Computed values

LiNi2Pd9Te2 (P4/mmm) by r2SCAN meta-GGA -> volume 16.2 Å³/atom
orthorhombic titanium ruthenium oxide Ti$_{2}$RuO$_{7}$ (Cmc2$_{1}$, No. 36) by r2SCAN+rVV10 -> theoretical band gap 0.78 eV
tetragonal manganese iridium oxide Mn$_{2}$IrO$_{6}$ (P4$_{2}$/mnm, No. 136) by r2SCAN+U -> net magnetic moment 0.56 μB/atom
CoBr2 (Pna21) by r2SCAN+rVV10 -> volume 28.1 Å³/atom
KCrTeSe (F-43m) by r2SCAN+rVV10 fit to orders -> magnon bandwidth by the fit to orders 118 meV, Curie-Weiss temperature by the fit to orders 513 K, mean-field Curie temperature by the fit to orders 513 K, spin-wave stiffness by the fit to orders 243 meV Å²
Pb2ScOsO6 (R3) by HSE06 hybrid DFT (remark: the magnetic order is undecided) -> net magnetic moment 0.00 μB/atom
orthorhombic strontium lanthanum scandium oxide Sr$_{2}$LaScO$_{5}$ (P2$_{1}$2$_{1}$2, No. 18) by r2SCAN meta-GGA -> formation energy -3.41 eV/atom
triclinic strontium calcium molybdenum telluride SrCaMoTe$_{4}$ (P$\bar{1}$, No. 2) by r2SCAN meta-GGA -> net magnetic moment 0.00 μB/atom
orthorhombic aluminum vanadium molybdenum oxide AlVMoO$_{4}$ (Imma, No. 74) by r2SCAN+U -> largest atomic moment 2.14 μB, magnetisation 0.00 T, lead of parallel spins over the best other order -375 meV per magnetic atom
tetragonal nickel palladium phosphide NiPd$_{5}$P (P4/mmm, No. 123) by r2SCAN meta-GGA -> net magnetic moment 0.00 μB/atom
cubic magnesium manganese nickel antimonide MgMn$_{3}$Ni$_{4}$Sb$_{4}$ (P$\bar{4}$3m, No. 215) by r2SCAN meta-GGA -> largest atomic moment 3.91 μB, magnetisation 0.67 T, size of the spin polarisation at Fermi level 38 %, lead of parallel spins over the best other order 82 meV per magnetic atom
triclinic manganese vanadium telluride Mn$_{2}$VTe$_{5}$ (P$\bar{1}$, No. 2) by r2SCAN+rVV10 -> density 6.43 g/cm³, energy above competing phases 19 meV/atom, cohesive energy 3.53 eV/atom, states at Fermi level 0.34 per eV per atom
monoclinic Fe-Ni-Pt compound Fe$_{4}$Ni$_{2}$Pt (C2/m, No. 12) by r2SCAN meta-GGA -> largest atomic moment 3.00 μB, magnetisation 1.87 T, size of the spin polarisation at Fermi level 61 %, lead of parallel spins over the best other order 107 meV per magnetic atom
AgCuF3 (P-1) by r2SCAN+U -> formation energy -1.61 eV/atom
monoclinic platinum titanium telluride PtTi$_{2}$Te$_{4}$ (Cm, No. 8) by r2SCAN+rVV10 -> formation energy -0.67 eV/atom
orthorhombic niobium oxide Nb$_{2}$O$_{3}$ (Pbcn, No. 60) by r2SCAN meta-GGA -> formation energy -2.56 eV/atom
TiMn$_{2}$ Laves phase by r2SCAN meta-GGA -> shear modulus 93 GPa, Young's modulus 206 GPa; vs experiment: Young's modulus = 217 GPa (micro-indentation at room temperature)
monoclinic bismuth rhodium sulfide BiRh$_{3}$S$_{6}$ (Pc, No. 7) by r2SCAN+rVV10 -> formation energy -0.56 eV/atom
monoclinic zinc gallium nitride Zn$_{3}$GaN$_{3}$ (P2$_{1}$/c, No. 14) by r2SCAN meta-GGA -> density 6.29 g/cm³, energy above competing phases 28 meV/atom, cohesive energy 3.27 eV/atom
triclinic Mn$_{2}$Re$_{4}$O$_{16}$(O$_{2}$)·12H$_{2}$O (P$\bar{1}$, No. 2) by r2SCAN+rVV10 -> volume 10.7 Å³/atom
orthorhombic Sc(C$_{2}$N$_{3}$)(CN$_{2}$) (Pmma, No. 51) by r2SCAN+rVV10 -> net magnetic moment 0.00 μB/atom
monoclinic bismuth niobium oxide BiNbO$_{4}$ (Cc, No. 9) by DD-r2SCANH with spin-orbit coupling -> theoretical band gap 4.80 eV; vs experiment: BiNbO4 (phase not stated): band gap = 2.6 eV
LiFeSe2 (Pna21) by r2SCAN+rVV10 -> net magnetic moment 0.00 μB/atom
hexagonal Fe$_{24}$BP$_{11}$ (P$\bar{6}$2m, No. 189) by r2SCAN meta-GGA -> net magnetic moment 1.11 μB/atom